Q: What does r2SCAN give for Tc2SrSi2 [#139]?
A: The largest atomic magnetic moment is 0.77 μB, the magnetic polarization J is 0.00 T, the Fermi-level spin polarization magnitude is 0.0 % and the magnetic energy difference ΔE = E_other − E_FM (lowest-energy other order) is -9.3 meV per magnetic atom.

Task: estimate the r2SCAN+U result for Cr2CuO4 [#141].
Answer: largest atomic magnetic moment 2.40 μB and magnetic polarization J 0.82 T
In experiments on Cr2CuO4 (I41/amd), the ordered moment is 2.61 μB (for Cr, the total of its ferrimagnetic and antiferromagnetic components, at 2 K, by neutron diffraction, on a powder) and the net moment is 0.104 μB/atom (at 2 K, by SQUID magnetometry, on a powder).

Q: What does r2SCAN give for RuNiBaP2 [#119] (remark: the magnetic order is undecided)?
A: The largest atomic magnetic moment is 0.27 μB, the magnetic polarization J is 0.07 T, the Fermi-level spin polarization magnitude is 25 % and the magnetic energy difference ΔE = E_other − E_FM (lowest-energy other order) is 1 meV per magnetic atom.

Q: What does r2SCAN+U give for Li2NiMnO4 [P2/c]?
A: The largest atomic magnetic moment is 2.64 μB, the magnetic polarization J is 0.00 T and the magnetic energy difference ΔE = E_other − E_FM (lowest-energy other order) is -16 meV per magnetic atom.

Task: estimate the r2SCAN+U result for LaCrO3 [Pnma].
Answer: largest atomic magnetic moment 2.37 μB, magnetic polarization J 0.00 T and magnetic energy difference ΔE = E_other − E_FM (lowest-energy other order) -63 meV per magnetic atom
Experiment gives it an ordered moment of 2.8 μB (perovskite, for Cr).

Task: estimate the r2SCAN result for NbFeBa2O6 [#123].
Answer: largest atomic magnetic moment 3.88 μB and magnetic energy difference ΔE = E_other − E_FM (lowest-energy other order) -137 meV per magnetic atom

Task: estimate the r2SCAN+U result for CrNiF6 [#148].
Answer: largest atomic magnetic moment 1.77 μB, magnetic polarization J 0.00 T and magnetic energy difference ΔE = E_other − E_FM (lowest-energy other order) -14 meV per magnetic atom

Task: estimate the HSE06 result for LiCo2O4 [P2/m].
Answer: largest atomic magnetic moment 0.99 μB, magnetic polarization J 0.00 T and magnetic energy difference ΔE = E_other − E_FM (lowest-energy other order) -16 meV per magnetic atom